At the r2SCAN level, PbBe₄TiO₇ (F-43m) shows an energy of formation of -2.78 eV per atom.
According to HSE06, Cs₈K₄SiTe₃F₁₀ (I4/mmm) has an energy of formation of -2.35 eV per atom.
According to PBEsol, MgF₂ (I4₁/amd) has an energy of formation of -3.50 eV per atom. When MgF2 (P42/mnm) is measured, the formation enthalpy is -1124 kJ/mol (quoted CODATA key value).
At the r2SCAN level, Ni₉Pt (P2/m) shows an energy of formation of 0.01 eV per atom. When Pt0.1Ni0.9 (alloy, Fm-3m) is measured, the formation enthalpy is -2.72 kJ/mol (298 K, solid solution, from solid Pt and Ni).
At the r2SCAN level, MgSbF₅ (P4/n) shows an energy of formation of -2.94 eV per atom.
According to r2SCAN, KNa₁₁Rh₆F₃₆ (P321) has an energy of formation of -2.36 eV per atom.
At the r2SCAN+rVV10 level, Ba₃AuI₅ (Pnma) shows an energy of formation of -1.83 eV per atom.
At the r2SCAN+D4 level, Ra₅Hg₃Sb (Cmmm) (spin-paired calculation) shows an energy of formation of -0.62 eV per atom.
At the r2SCAN level, TlSi₂O₄ (R-3m) shows an energy of formation of -2.47 eV per atom.
At the r2SCAN+rVV10 level, PtAgAu₄ (Cmcm) shows an energy of formation of 0.00 eV per atom.
According to r2SCAN, Ge₃Ru₂O₁₀ (Cmmm) has an energy of formation of -1.53 eV per atom.
According to r2SCAN+rVV10, KIr₂Sb₂ (I4/mmm) has an energy of formation of -0.32 eV per atom.
At the r2SCAN level, CrZr₂VN₄ (Imma) shows an energy of formation of -1.43 eV per atom.
According to r2SCAN, Fe₉Te₈ (P4mm) has an energy of formation of -0.11 eV per atom.
At the r2SCAN level, YCuS2 (P3m1) shows an energy of formation of -1.60 eV per atom.
According to r2SCAN, Cu₇Se₄ (P-43m) has an energy of formation of -0.10 eV per atom.
According to r2SCAN, YCo₄Si (Cmmm) has an energy of formation of -0.28 eV per atom.
According to r2SCAN, Si₂₄O₄₈(O₂) (R3m) has an energy of formation of -2.92 eV per atom.
At the r2SCAN+rVV10 level, Li₃B₁₃N₁₃ (Pm) shows an energy of formation of -1.26 eV per atom.
At the r2SCAN level, Zr3PS4 (P63/mmc) shows an energy of formation of -1.69 eV per atom.
According to r2SCAN, Zn₂Al₂Se₅ (Cmc2₁) has an energy of formation of -0.93 eV per atom.
At the r2SCAN level, NaCo₄GeO₁₀ (C2/m) shows an energy of formation of -1.34 eV per atom.
At the r2SCAN level, Zr₂Co₂In (P4/mbm) shows an energy of formation of -0.35 eV per atom.
At the r2SCAN level, CaYPt2 (P4/mmm) shows an energy of formation of -1.14 eV per atom.
At the r2SCAN level, BaFe₈Sc₁₅S₃₂ (R-3m) shows an energy of formation of -1.66 eV per atom.
At the PBEsol level, Zr₂₁Si₆C₆N₂₂ (P-3m1) shows an energy of formation of -1.54 eV per atom.
According to r2SCAN+rVV10, BaLa₂MgSe₅ (Pnma) has an energy of formation of -2.14 eV per atom.
According to r2SCAN+rVV10, Bi₃SbSe₆ (Pmc2₁) has an energy of formation of -0.39 eV per atom.
According to r2SCAN, NbNF (Imma) has an energy of formation of -1.78 eV per atom.
According to r2SCAN, TaFeSi₂ (Pbam) has an energy of formation of -0.43 eV per atom.
At the r2SCAN level, CdZnSi2As4 (I-4) shows an energy of formation of -0.23 eV per atom.
According to r2SCAN, BaSr₅Al₂₀Si₄ (P4/mmm) has an energy of formation of -0.26 eV per atom.